Q: What does r2SCAN give for AuCu in Pm-3m (-1.2% biaxial strain in the (001) plane)?
A: The DOS within ~0.2 eV of EF is 0.292 states/eV per atom, the ⟨vF⟩ is 11.13 10⁵ m/s and the half-trace of the in-plane stress tensor (compression negative) is 1.064 GPa.

Q: What does r²SCAN+D3(BJ) give for yttrium oxyiodide in R-3m, rhombohedral (+2.4% (0001) biaxial strain)?
A: The strain perpendicular to the (0001) plane is -1.232 %.

Task: estimate the PBEsol result for AlYLu2O6 in R-3, rhombohedral.
Answer: electron effective mass 0.44 m0

Q: What does PET-OMat-S+D3(BJ) (machine-learned potential) give for C18H12N2O2 in C2, monoclinic (under 4 GPa)?
A: The lowest q = 0 optical phonon frequency ν_opt (minus sign if imaginary) is 89.89 1/cm.

Task: estimate the PBEsol+D3(BJ) result for TlCuS2 in P-4m2, tetragonal.
Answer: GH 21.22 GPa, VRH Young's modulus 58.14 GPa, second-order elastic constant C11 112.5 GPa, second-order elastic constant C12 45.02 GPa, second-order elastic constant C13 66.10 GPa and second-order elastic constant C33 91.11 GPa

Task: estimate the PBEsol result for Co4IrZr in F-43m, cubic (+1.5% [001] uniaxial strain).
Answer: atomic volume 12.5 Å3/atom

Task: estimate the HSE06 result for CrBi4Te7 in C2/m (-0.8% biaxial strain in the (010) plane).
Answer: net magnetic moment μ 0.33 Bohr magnetons per atom

Q: What does HSE06 give for orthorhombic-I ZrO2 in Pbca (+1.6% biaxial strain in the (001) plane, other dimensions held)?
A: The theoretical smallest direct gap is 5.425 eV.
As measured, unstrained ZrO2 (monoclinic, P21/c) has a smallest direct gap of 5.3 eV (electron energy loss spectroscopy).

Task: estimate the PBEsol result for TlCrF6 in R-3 (-0.75% biaxial strain in the (0001) plane).
Answer: strain perpendicular to the (0001) plane 0.588 %

Q: What does HSE06 give for HgMg2S2Te in Imm2, orthorhombic (keeping the Cd2HgS2Te lattice)?
A: The theoretical bandgap is 1.59 eV.

Q: What does PBEsol give for GaScY2N4 in C2, monoclinic?
A: The ΔEf is -1.39 eV atom⁻¹.

Q: What does r2SCAN give for CdAuAgSiS4 in I-4, tetragonal (remark: doubtful)?
A: The lattice constant c is 11.36 Å.

Q: What does rVV10 give for C28H10F8Te4 in P21/c, monoclinic (remark: without LO-TO splitting)?
A: The highest optical phonon frequency at Γ is 3173 1/cm.

Q: What does r2SCAN give for Re3VS4Te4 in R3m (on the lattice of Re3SnS4Te4)?
A: The DOS within ~0.4 eV of EF is 0.256 states/eV per atom.

Q: What does sX-LDA give for Ga2In2P3As in I-4m2 (remark: doubtful: it includes the strain energy of another functional's geometry)?
A: The energy relative to the Cmm2 ordering is 12.17 meV per atom.

Task: estimate the r²SCAN+D3(BJ) result for C6H6N4O2 in P-1, triclinic (-3% (001) biaxial strain) (remark: doubtful).
Answer: electron effective mass 2.19 m0